Calculated properties

According to SOGGA, an Y2AuAg3(110) slab (P4mm) (10.4 Å thick film) has a work function Φ of 3.6 eV. According to PBEsol, In3NP2 (Cmc21) has a V/N of 22 Å³ per atom. According to r²SCAN, zinc-site gold (AuZn) in chalcopyrite zinc silicon diarsenide (1 out of 16) has a substitution energy of 1.5 eV. According to N12, As substituting for Se (site 4 of 4) in Mg3Pb4S3Se4 (Cm) (1 in 12) (remark: doubtful: the moment doesn't fit the electron count, so bands are partly filled on this k-mesh) has a net magnetic moment of the simulation cell (spin only) of 0.555 μB and a maximum spin magnetic moment on a single atom of 0.077 μB. At the r²SCAN level, Ru substituting for Si in SiN2 (Pa-3) (25% Ru) shows a unit-cell edge length a of 4.557 angstrom, an average distance from the dopant site to its 6 nearest neighbors of 2.015 angstrom and a lattice volume change on a per-atom basis of 8.098 %. According to MACE-MPA-0 (machine-learned potential), SrAs2Se3S (P1) has a bulk modulus of 18 GPa. According to mBEEF, a La8AuZn2(110) slab (C2/m) (10.0 Å thick film) has a D(E) averaged from about 0.2 eV below to about 0.2 eV above E_F of 1.304 states/eV per atom. According to v2-sregTM, a neutral copper self-interstitial (Cu_i) in Y3NiCu2Al3 (P31m) (27-atom supercell) has a D(E) averaged from about 0.4 eV below to about 0.4 eV above E_F of 0.626 states/eV per atom. According to PBEsol, HgGeSe (Pmn21) has a V/N of 25 Å³ per atom. At the r²SCAN level, nitrogen-site oxygen (ON) (4-fold site) in Ba5NbN4F2 (Amm2) (1 out of 16) shows a D(E) averaged from about 0.4 eV below to about 0.4 eV above E_F of 0.206 states/eV per atom. At the HSE12 level, bcc vanadium metal shows a calculated band gap of 0.0 eV. Measurements on V (Im-3m) find a band gap of 0 eV (a metal, no gap). According to PET-OMat-S (machine-learned potential), a ScAgTe2(100) slab (P-421m) (13.4 Å thick film) has a specific surface energy of 0.3 J/m². According to vdW-DF2, a BaMg2AgGa(100) slab (I4mm) (4.7 Å thick film) has a work function Φ of 3.1 eV. According to HSE06, the (100) surface of Na3TaS4 (I-42m) (6.2 Å film) has a specific surface energy of 0.2 J/m². At the r²SCAN level, a Ni4Au3(101) slab (I4/mmm) (8.2 Å thick film) shows a specific surface energy of 1.5 J/m². At the BEEF-vdW level, a CaAs(10-10) slab (P-62m) (18.0 Å thick film) shows a D(E) averaged from about 0.2 eV below to about 0.2 eV above E_F of 0.189 states/eV per atom.